Computed values

| compound | symmetry | case | functional | remark | result | measured |
|---|---|---|---|---|---|---|
| Cs2TaNbO6 | No. 25 | (001) in-plane biaxial strain of -3.6% | HSE06@PBE | - | calculated E_gap 3.90 eV | - |
| perovskite-type GdRh3B | - | - | revPBE | - | electronic density of states near the Fermi level (within about 0.2 eV) 0.682 states/eV per atom; spin polarisation of the electronic states near the Fermi level 1.38 %; max. atomic spin moment m_s 7.038 μ_B | - |
| KNaPt4Se3S3 | Cm | -0.8% biaxial strain in the (001) plane | DFT-PBE | doubtful | reciprocal of the direction-averaged inverse hole effective mass 1.356 m₀ | - |
| sinoite (disilicon dinitride oxide) | - | under uniaxial strain of -2% in the [100] direction | DFT-HSE06 | - | calculated minimum vertical band gap 6.592 eV | - |
| CuInF4 | No. 12 | (001) in-plane biaxial strain of -1.6% | PET-OMat-S+D3(BJ) (machine-learned potential) | without LO-TO splitting | ω_max(Γ) 439 cm-1 | - |
| Ni3O4 spinel | - | - | PET-OMat-S (machine-learned potential) | - | lowest optical-branch frequency at the BZ center (negative for an imaginary mode) 101.0 cm-1 | - |
| YScAl2N4 | No. 10 | (001) in-plane biaxial strain of -1% | GW (G₀W₀@PBE) | - | calculated minimum vertical band gap 1.457 eV | - |
| BaCaF4 | No. 123 | (001) in-plane biaxial strain of +2% | MACE-MPA-0 (machine-learned potential) | - | average volume per atom 17.8 Å3/atom | - |
| Ta2Si2CGe3 | Cmm2 | - | DFT (LDA) | - | ρ 8.594 g/cm³; ⟨d_NN⟩ 2.273 angstrom; a-axis lattice constant 8.516 angstrom; lattice parameter b 16.07 angstrom; lattice parameter c 3.660 angstrom; mean distance between the Ta site and its first-shell neighbors 2.335 angstrom | - |
| Bi2CdS4 | No. 122 | - | revPBE | - | reciprocal of the direction-averaged inverse hole effective mass 0.703 m₀ | - |
| Ag3Zn3Ga2 | No. 25 | - | DFT-r2SCAN | - | formation energy per atom 0.02 eV atom⁻¹ | - |
| Li2TaPO6 | No. 148 | - | DFT-PBE | - | elastic Debye temperature θ_D 728.5 K | - |
| magnesium titanate | No. 99 | - | MACE-MPA-0+D3(BJ) (machine-learned potential) | - | average volume per atom 12.6 Å3/atom | MgTiO3 (R-3): volume = 10.26 Å³/atom (diffraction) |
| La3Ni2Ga9 | No. 71 | - | DFT-PBE | - | a-axis lattice constant 4.340 angstrom; lattice parameter b 10.01 angstrom; lattice parameter c 12.57 angstrom | - |
| Cd3SSeTe | Imm2 | on the lattice of Hg3SSeTe | DFT-PBEsol | - | effective mass of electrons 0.05 m₀ | - |
| Hf2RuN3 | No. 164 | - | SevenNet-l3i5 (machine-learned potential) | without LO-TO splitting | ω_max(Γ) 503 cm-1 | - |